Computed values

When CdCu₂O₃ (cadmium copper oxide) [Pmmn, No. 59] is calculated with HSE, the formation energy is -0.60 eV/atom.

When Al2ScZn [F-43m] is calculated with GGA-PBEsol, the formation energy is -0.16 eV/atom.

We ran SevenNet-l3i5 (machine-learned potential) on YFeSi [P4/nmm] and found that its formation energy is -0.67 eV/atom.

When Nb₆CN₅ [P6̄m2, No. 187] is calculated with r2SCAN+SOC, the formation energy is -1.17 eV/atom.

We ran PET-OMAD-S (machine-learned potential) on the Ag-Cu-Au-Ga compound Ag₂CuAuGa₈ [I4/mmm, No. 139] and found that its formation energy is -0.08 eV/atom.

We ran TM on the Ir-Cu compound IrCu₅ [R32, No. 155] (remark: doubtful: it includes the strain energy of another functional's geometry) and found that its formation energy is 0.09 eV/atom.

We ran MS2 on KAg₂BiCl₆ (potassium silver bismuth chloride) [R3̄, No. 148] (remark: doubtful: it includes the strain energy of another functional's geometry) and found that its formation energy is -1.01 eV/atom.

We ran MACE-MPA-0 (machine-learned potential) on HfCa₄Ge₃O₁₂ [P1̄, No. 2] and found that its formation energy is -2.69 eV/atom.

When BAs [Fm-3m] is calculated with RPA@r2SCAN, the formation energy is 0.86 eV/atom.

When Rb2SiGeH6 [Pm] is calculated with N12, the formation energy is -0.04 eV/atom.

When Ti4CuAlN2 [P-6m2] is calculated with r²SCAN, the formation energy is -1.15 eV/atom.

When the Mg-La compound Mg₄La [I4/m, No. 87] is calculated with PET-MAD-S 1.6 (machine-learned potential), the formation energy is -0.08 eV/atom.

When Mg2Cd3ZnSe6 [P-4m2] is calculated with PET-MAD-S 1.6 (machine-learned potential), the formation energy is -1.01 eV/atom.

When ordered Ta₁.₅Nb₀.₅W₃Ni [Immm, No. 71] is calculated with GGA-PBEsol, the formation energy is 0.06 eV/atom.

We ran GGA-PBEsol on the Hf-Au-Zn compound HfAu₄Zn₃ [P4/mmm, No. 123] and found that its formation energy is -0.30 eV/atom.

We ran rev-vdW-DF2 on CaIn₂TiO₆ (calcium indium titanium oxide) [R3, No. 146] (remark: doubtful: it includes the strain energy of another functional's geometry) and found that its formation energy is -2.48 eV/atom.

When Ti2TaAl9 [Fmmm] is calculated with r²SCAN, the formation energy is -0.42 eV/atom.

When Rb₃SeF [Pm3̄m, No. 221] is calculated with LDA, the formation energy is -1.80 eV/atom.

When the La-Cu-Al compound LaCuAl [Imm2, No. 44] is calculated with r²SCAN, the formation energy is -0.36 eV/atom.

We ran WC on AuIrTe₂ (gold iridium telluride) [R3̄m, No. 166] (remark: doubtful: it includes the strain energy of another functional's geometry) and found that its formation energy is -0.01 eV/atom.

When CaCo2Si2N [I4/mmm] is calculated with r²SCAN, the formation energy is -0.74 eV/atom.

When ordered Mg₀.₂₅Zn₀.₇₅GeO₃ [C2, No. 5] is calculated with rMS-RPBEl (remark: doubtful: it includes the strain energy of another functional's geometry), the formation energy is -1.56 eV/atom.

When Sc₂InYN₄ (scandium indium yttrium nitride) [R3̄m, No. 166] is calculated with PET-OMAD-S (machine-learned potential), the formation energy is -1.44 eV/atom.

We ran SOGGA11 on ordered YHfGe₀.₅Si₀.₅ [P4mm, No. 99] and found that its formation energy is -0.77 eV/atom.

We ran optB88-vdW on HfNi₂Si₂ (hafnium nickel silicide) [I4/mmm, No. 139] and found that its formation energy is -0.69 eV/atom.

When Cd₃BeS₂Te₂ [R3m, No. 160] is calculated with r²SCAN, the formation energy is -0.65 eV/atom.

When PbC₂N₂S₂ [C2/c, No. 15] is calculated with GGA-PBEsol, the formation energy is 0.12 eV/atom. Measurements on it find a formation enthalpy of 27.5 kcal/mol (298 K).

We ran GGA-PBEsol on m-hafnium dioxide and found that its formation energy is -3.57 eV/atom. Experiment gives it a formation enthalpy of -1145 kJ/mol (298 K, Barin thermochemical tables).

We ran GGA-PBEsol on BiAlPAs [P-4m2] and found that its formation energy is 0.02 eV/atom.

We ran GGA-PBEsol on Hf2NbBi [P4/mmm] and found that its formation energy is -0.16 eV/atom.

We ran PET-OMat-S (machine-learned potential) on WTa₂V₃C₃ (tungsten tantalum vanadium carbide) [P3m1, No. 156] and found that its formation energy is -0.46 eV/atom.

We ran LDA on the W-Ru-Ag compound W₂Ru₃Ag₃ [Amm2, No. 38] (remark: doubtful: it includes the strain energy of another functional's geometry) and found that its formation energy is 0.43 eV/atom.